Computed values

SrPd2In5 (space group Immm, no. 71) by DFT-PBEsol → N(E) within ~0.2 eV of EF 0.328 states/eV per atom, Hill-averaged shear modulus GH 27.50 GPa, polycrystalline Young's modulus (Hill) 72.59 GPa, Poisson's ratio from the Hill-averaged bulk and shear moduli 0.320, aggregate compressional wave velocity VP 3.628 km/s, transverse acoustic velocity vT in polycrystalline form 1.868 km/s
Cu2CdGeS2Se2 (space group Fmm2, no. 42), (001)-plane biaxial strain: -3.6%, cell clamped out of plane by DFT-PBEsol (remark: doubtful: two programs disagree under PBEsol) → elastic strain energy 29.90 meV/atom
KGdTe2 (space group R-3m, no. 166), uniaxial strain ε = -0.8% along [0001] by r2SCAN0 → magnetization M 1.8 μB per atom
ordered Cd0.5Zn0.5Rh (space group Fm-3m, no. 225) by WC → N(E) within ~0.2 eV of EF 0.885 states/eV per atom
Ag3Sb (space group Pmmn, no. 59), +2.25% equibiaxial strain in (010) by HISS+SOC → cell volume per atom 20 Å³/atom [experiment: unstrained Ag3Sb (Pmmn): volume = 19.03 Å³/atom (diffraction)]
HfZrMo2Si2 (space group I4mm, no. 107) by PET-MAD-S 1.6 (machine-learned potential) (remark: without LO-TO splitting) → ω_max(Γ) 362 cm-1
ordered W0.5Mo0.5Ge2 (space group C2/m, no. 12) by r2SCAN+SOC → N(E) within ~0.2 eV of EF 0.185 states/eV per atom
Sr3PbO4 (space group Amm2) by DFT-r2SCAN → harmonic mean of the directional hole effective masses 0.307 mₑ
LaYPd2Ga2 (space group P-3m1, no. 164) by DFT-PBEsol → bulk modulus K 86 GPa
SrPbFeBiO6 (space group F-43m) by vdW-DF (remark: not the ground state; doubtful: the result may owe much to the strain of another method's geometry) → magnetization M 0.3 μB per atom
RbPbSbBr4Cl2 (space group C2) by PET-MAD-S 1.6 (machine-learned potential) → bulk modulus K 12 GPa
Cu2ZnSiSSe3 (space group Cm, no. 8), -0.8% equibiaxial strain in (001) by PBE0 → lowest zone-centre optic mode frequency (negative when imaginary) 68.64 cm-1
Ti3Al2 (space group R-3m, no. 166) by DFT-r2SCAN → calculated band gap Eg 0.0 eV
KMgSbCl6 (space group P312, no. 149) by DFT-HSE06 → calculated minimum direct energy gap 4.375 eV
TaRh2Zn (space group I4/mmm, no. 139) by DFT-r2SCAN → unit cell dimension a 4.096 Å, c-axis lattice parameter 6.919 Å, crystallographic density Dx 12.94 g/cc, mean nearest-neighbour distance 2.681 Å
YAu2Si2 (space group I4/mmm, no. 139), [110], [001] shear strain component = +2.25% by DFT-r2SCAN → mean nearest-neighbour distance 2.566 Å, smallest first-neighbour distance of yttrium 3.185 Å, maximum first-shell Y–neighbour separation r_max 3.347 Å
WHfZrO6 (space group P312, no. 149) by DFT-PBEsol → crystallographic density Dx 8.695 g/cc, unit cell dimension a 5.298 Å, c-axis lattice parameter 4.318 Å, average distance from the Zr site to its 6 nearest neighbors 2.118 Å
epsilon-InSe (space group P-6m2), +1.5% uniaxial strain along [11-20], other dimensions held by r2SCAN+D3(BJ) → calculated minimum direct energy gap 0.713 eV [experiment: unstrained InSe (P-6m2): band gap = 1.31 eV (4 K, near-band-edge photoluminescence peak)]
ScMg3AlO6 (space group R3m, no. 160) by DFT-PBEsol → effective mass of electrons 0.43 mₑ
Se4O9 (space group R-3, no. 148), (0001)-plane biaxial strain: -3%, cell clamped out of plane by r2SCAN+D3(BJ)-ATM → elastic strain energy 8.977 meV/atom, mean in-plane normal stress in the tension-positive convention -4.737 GPa
ZrSe5 (space group Cmcm, no. 63), uniaxial strain ε = -1.6% along [001] by r2SCAN+D3(BJ) (remark: without LO-TO splitting) → ω_max(Γ) 308 cm-1
Mn2CoGe (space group F-43m, no. 216), -3% equibiaxial strain in (001) by DFT-PBEsol (remark: doubtful: the cell isn't fully relaxed) → lowest zone-centre optic mode frequency (negative when imaginary) 184.9 cm-1
TiAuAl (space group F-43m, no. 216) by DFT (LDA) → bulk modulus K 140 GPa
RbCl2F (space group P4/mmm, no. 123), uniaxial strain ε = -0.5% along [100] by DFT-r2SCAN → lowest zone-centre optic mode frequency (negative when imaginary) 56.59 cm-1